Q: What does GGA-PBEsol give for L21 FeCo2Ge (-3% biaxial strain in (110), no Poisson relaxation)?
A: The magnetization M is 1.31 μ_B/atom.
In experiments on unstrained FeCo2Ge (Fm-3m), the saturation moment per atom is 1.427 μB (polycrystal, 1.8 K, VSM).

Task: estimate the mBEEF result for LaMnSbO6 [P312, No. 149] (biaxially strained by -1% in the (0001) plane).
Answer: magnetization M 0.33 μ_B/atom

Task: estimate the HSE result for Cr4AgHgSe8 [F-43m, No. 216] (parallel spins).
Answer: magnetization M 0.82 μ_B/atom

Q: What does r²SCAN give for UCoAl [P-62m, No. 189] (biaxially strained by +1.5% in the (0001) plane) (remark: doubtful: a reported test of magnetic order or of stability may not show what is said of it)?
A: The magnetization M is 0.52 μ_B/atom.

Task: estimate the WC result for CoCuAl3 [I4mm, No. 107] (lattice parameters set to RuCuAl3 values).
Answer: magnetization M 0.06 μ_B/atom

Q: What does OFR2 give for MnNi7 [I4/mmm, No. 139] (lattice parameters set to MnFe7 values)?
A: The magnetization M is 0.91 μ_B/atom.

Q: What does HSE give for MnCo2Ge [Fm-3m, No. 225] (biaxially strained by +1.6% in the (001) plane)?
A: The magnetization M is 1.34 μ_B/atom.
Measurements on unstrained MnCo2Ge (Heusler, Fm-3m) find a saturation moment per atom of 1.23 μB.

Task: estimate the DFT-LDA result for CeRuCo [Imma, No. 74].
Answer: magnetization M 0.15 μ_B/atom

Q: What does vdW-DF-cx give for Li3VSe4 [Imm2, No. 44]?
A: The magnetization M is 0.06 μ_B/atom.

Task: estimate the DFT-LDA result for TlCrF6 [R-3, No. 148] (biaxially strained by -0.75% in the (0001) plane).
Answer: magnetization M 0.38 μ_B/atom

Task: estimate the r2SCAN+rVV10 result for BaCr2O5 [Pmmn, No. 59] (under uniaxial strain of +4.5% in the [001] direction, other dimensions fixed).
Answer: magnetization M 0.00 μ_B/atom

Task: estimate the r²SCAN result for Cr2NiAu [P4/mmm, No. 123].
Answer: magnetization M 0.00 μ_B/atom